Calculated properties

compound; space group; system; method; remark; result; measured
Ce3TiO8; C2/m; -; MACE-MPA-0+D3(BJ) (machine-learned potential); -; enthalpy of formation -3.43 eV atom⁻¹; -
ordered AgGa0.5Al0.5S2; Aem2; -; PBEsol; -; computed bandgap energy 0.29 eV; -
WMo2S6; Cm; +0.75% [010] uniaxial strain; PBE+D3(BJ); -; mean atomic volume 17.3 Å³/atom; -
Ru3Ir2Co; C2/m; -; PET-OMat-S (machine-learned potential); -; enthalpy of formation 0.06 eV atom⁻¹; -
beta-BiI; -; +1% [100] uniaxial strain; PBE+D3(BJ); -; mean atomic volume 39.6 Å³/atom; unstrained BiI (C2/m): volume 39.78 Å³/atom (diffraction)
GeTiO4; I41md; -; rigid-ion Morse (force field); -; mean atomic volume 9.9 Å³/atom; -
Hf2ZrSSe5; P3m1; (0001)-plane biaxial strain: +1%; PBE+D3(BJ); -; out-of-plane strain normal to (0001) -0.409 %; -
ordered Ca0.5Sr0.5TiO3; P4mm; -; r2SCAN; doubtful; electron band mass 0.64 m_e; -
IrPtGeSi; Pm; +1.2% biaxial strain in the (001) plane; PET-OMAD-S (machine-learned potential); -; "strain-induced change in total energy 3.998 meV per atom; mean in-plane stress (negative in compression) 3.461 GPa"; -
PtNiSi; F-43m; -; r2SCAN; -; mean atomic volume 13.9 Å³/atom; -
FePt3Ni2; Pmmm; +1% biaxial strain in the (001) plane; PBE; -; "longest Ni–neighbour distance in the first coordination sphere 2.745 Å; out-of-plane strain normal to (001) -0.733 %"; -
ordered Ba0.5Sr0.5HfO3; P4/mmm; -2% [010] uniaxial strain; PBE; doubtful; hole conductivity effective mass (directional harmonic mean) 1.237 m_e; -
W2TaN3; P-6m2; -; LDA; -; mean atomic volume 10.1 Å³/atom; -
rhombohedral In2O3; -; (0001)-plane biaxial strain: -2%; PBEsol; -; mean in-plane stress (negative in compression) -6.418 GPa; -
Ti10CuSn6; P-31m; -; PET-OMAD-S (machine-learned potential); -; mean atomic volume 17.9 Å³/atom; -
CaTiO3; Amm2; -; PBE; without LO-TO splitting; highest optical phonon frequency at Γ 623 cm^-1; -
CoSi; P63/mmc; -; PBEsol; -; "DOS within ~0.2 eV of EF 0.490 states/eV per atom; energy relative to the P213 phase 279.6 meV per atom"; -
BaCrSb2; I4/mmm; pressure: 6 GPa; PBEsol; -; (V − V0)/V0 -10.10 %; -
Be2AsI; P3m1; -; r2SCAN+D3(BJ); -; mean atomic volume 21.8 Å³/atom; -
Cd2Zn3S3Se2; R3m; -0.8% biaxial strain in the (0001) plane; LDA; -; "unit-cell parameter a 3.918 Å; unit cell dimension c 49.12 Å; ρ 5.149 g/cc; average nearest-neighbor distance 2.391 Å; d_min(Zn–first shell) 2.281 Å; longest Zn–neighbour distance in the first coordination sphere 2.415 Å"; -
CaCrO4; I41/amd; +1.5% biaxial strain in the (001) plane; mBJ; -; electron band mass 2.42 m_e; -
In2NP; P3m1; shear strain of +1.5% between the [1-100] and [0001] directions; PET-MAD-S 1.6 (machine-learned potential); -; "strain-induced change in total energy 0.332 meV per atom; stress in shear 0.366 GPa"; -
VMn2Al; Pm-3m; -; LDA; doubtful; net spin moment 0.48 Bohr magnetons per atom; VMn2Al (L2_1, Fm-3m): saturation moment per atom 0.455 μB
ordered In0.25Ga0.75Te; P3m1; -; LDA; doubtful: the gap is so narrow that the bands may be inverted; electron band mass 0.06 m_e; -